First-principles data

GGA-PBEsol run on orthorhombic Co2OS (Pmmn) finished: D(E) averaged from about 0.2 eV below to about 0.2 eV above EF = 0.713 states/eV per atom
DFT-LDA run on orthorhombic Al3Ga5NSb7 (Pmm2) finished: volume per atom = 25.5 Å³ per atom
GGA-PBEsol run on rhombohedral Ti2S3 (R-3), +3% uniaxial strain along [11-20], other dimensions held finished: computed band-gap energy = 0.00 eV
r2SCAN+D3(BJ)-ATM run on C6H11NSe5 (P1), at 6 GPa finished: electron band mass = 1.03 m₀
r2SCAN+rVV10 run on trigonal Sn2NbS2Se4 (P3m1) (remark: doubtful: it includes the strain energy of another functional's geometry) finished: ΔHf = -0.45 eV atom⁻¹
HSE run on tetragonal PbB2S4 (I422), on the lattice of PbB2Se4 finished: computed Eg (direct) = 3.046 eV, mh* (harmonic average over directions) = 0.539 m₀
rev-vdW-DF2 run on monoclinic P2S3 (P2_1/c) finished: electron band mass = 1.21 m₀
DFT-LDA run on monoclinic C28H16N2 (C2/c) finished: volume per atom = 9.3 Å³ per atom; vs experiment: volume = 10.38 Å³/atom (190 K, diffraction)